Calculated properties

| Compound | Space group | Theory | Remark | E_form [eV atom⁻¹] | experiment |
|---|---|---|---|---|---|
| Al4As3Sb | P-4m2 | PET-OMAD-S (machine-learned potential) | - | -0.3 | - |
| Cd3Hg3Se2Te3S | Cm | DFT-r2SCAN | - | -0.4 | - |
| PdSn2 | Pnnm | DFT-PBEsol | - | -0.4 | PdSn2 (I41/acd): formation enthalpy = -150 kJ/mol (at 300 K, by direct drop calorimetry) |
| CsKLi2ZrTe4 | P2 | PET-OMAD-S (machine-learned potential) | - | -1.0 | - |
| K4Be4AsP3 | Imm2 | SOGGA11 | - | -0.4 | - |
| GaPOS3 | P1 | DFT-r2SCAN | - | -0.9 | - |
| Ga2TaAsO8 | Cmmm | DFT-HSE06 | - | -2.0 | - |
| La4Ga2Si3Ge3 | C2 | r²SCAN+SOC | doubtful: it includes the strain energy of another functional's geometry | -0.8 | - |
| MgZnGe2P4 | I-4 | DFT-r2SCAN | - | -0.3 | - |
| Cu2TeI6 | R-3 | r²SCAN+D3(BJ) | - | -0.4 | - |
| Nb2Si | I4/mcm | r²SCAN-L | - | -0.6 | - |
| BaFeRhP2 | I-4m2 | MS-PBEl | - | -0.8 | - |
| MgBeGe2P4 | I-4 | PET-OMAD-S (machine-learned potential) | - | -0.2 | - |
| SrCu2GeP | I4mm | DFT-r2SCAN | - | -0.5 | - |
| ZrAg2Au | I4/mmm | optB88-vdW | doubtful: it includes the strain energy of another functional's geometry | -0.2 | - |
| CsAgPo | P4/nmm | PBEsol+D3(BJ)-ATM+SOC | - | -0.4 | - |
| Hg2Al | P63mc | MACE-MPA-0 (machine-learned potential) | - | 0.1 | - |
| Fe5Sn | P-3m1 | optB88-vdW | - | 0.1 | - |
| La5YSc2O12 | P1 | DFT-HSE06 | - | -3.6 | - |
| Ba3Ca3Bi2SbH3 | R32 | DFT-r2SCAN | - | -1.0 | - |
| Li2InAlTe4 | I-4 | WC | doubtful: it includes the strain energy of another functional's geometry | -0.6 | - |
| aluminum niobate | I41md | WC | doubtful: it includes the strain energy of another functional's geometry | -2.9 | - |
| Cs2TiIBr4Cl | I4mm | DFT-r2SCAN | - | -1.9 | - |
| Y6Cr2InN3 | C2/m | DFT-HSE06 | not the ground state | -0.8 | - |